We ran r²SCAN on TaVB2 (tantalum vanadium boride) [Amm2] and found that its volume is 10.2 Å³/atom. When RbClO4 [I4_1/amd] is calculated with GGA-PBE, the volume is 17.9 Å³/atom. As measured, RbClO4 (Pnma) has a volume of 16.82 Å³/atom (diffraction). When NCl5 [R3m] is calculated with rev-vdW-DF2, the volume is 24.1 Å³/atom. We ran r²SCAN on Ca2SiB7 [Pnma] and found that its volume is 11.6 Å³/atom. When Hf2RuAu2 [I4/mmm] is calculated with r²SCAN, the volume is 17.9 Å³/atom. When PbBrCl [Pnma] is calculated with HSEsol, the volume is 26.8 Å³/atom. We ran r²SCAN on Ca2Zr3O8 (calcium zirconium oxide) [P2_1] and found that its volume is 13.0 Å³/atom. We ran HSE on KLi2As (potassium lithium arsenide) [Pmmn] and found that its volume is 23.2 Å³/atom. We ran r2SCAN+rVV10 on K2S (potassium sulfide) [P6_3/mmc] and found that its volume is 27.6 Å³/atom. When K2S (Fm-3m) is measured, the volume is 33.65 Å³/atom (diffraction). When Ba7Ir6O19 (barium iridium oxide) [C2/m] is calculated with r²SCAN, the volume is 14.5 Å³/atom. In experiments on it, the volume is 14.58 Å³/atom (diffraction). When Li2EuSiSe4 [I-42m] is calculated with r²SCAN, the volume is 23.2 Å³/atom. We ran r²SCAN on Sr2Ca3Al3 [I4cm] and found that its volume is 34.0 Å³/atom. We ran r²SCAN on Sr2Ir2In [C2/c] and found that its volume is 24.9 Å³/atom. We ran GGA-PBE on K4HgBi2 [R-3m] and found that its volume is 48.3 Å³/atom. When NdAuBi2 intermetallic [P4/nmm] is calculated with r2SCAN+rVV10, the volume is 26.8 Å³/atom. We ran r²SCAN on LiCaAu intermetallic [F-43m] and found that its volume is 25.8 Å³/atom. When rhombohedral perovskite CsGeBr3 is calculated with r2SCAN+rVV10, the volume is 34.8 Å³/atom. When CsPd2AuS4 [Cmmm] is calculated with r2SCAN+rVV10, the volume is 27.1 Å³/atom. We ran r2SCAN+rVV10 on Rb4Sn3Br12 [R-3] and found that its volume is 35.9 Å³/atom. When Rb2InCrF6 (rubidium indium chromium fluoride) [Fm-3m] is calculated with r2SCAN+U, the volume is 17.9 Å³/atom. We ran r2SCAN+rVV10 on SnF4 (tin fluoride) [Fdd2] and found that its volume is 12.8 Å³/atom. In the lab, SnF4 (I4/mmm) shows a volume of 13.01 Å³/atom (diffraction). We ran r²SCAN on Co2Ni2B (cobalt nickel boride) [Ibam] and found that its volume is 9.6 Å³/atom. We ran r²SCAN on VF3 (vanadium fluoride) [Fd-3m] and found that its volume is 17.3 Å³/atom. In experiments on VF3 (R-3c), the volume is 12.95 Å³/atom (diffraction). When ScCoBe4 intermetallic [Cmmm] is calculated with r²SCAN, the volume is 10.7 Å³/atom.